Calculated properties

Calculations on Pt3Se4 (space group R-3m) with r²SCAN+rVV10 yield a volume of 20.0 Å^3/atom.

With r2SCAN, we obtain for LaTl₃O₆ (space group P2₁/m) a volume of 14.4 Å^3/atom.

When Ni3B (Pnma) is measured, the volume is 9.48 Å³/atom (293 K, diffraction). Calculations on trinickel boride (space group Pnma) with PBEsol yield a volume of 9.1 Å^3/atom.

Calculations on Pm3Si5 (space group Fdd2) with r2SCAN yield a volume of 21.8 Å^3/atom.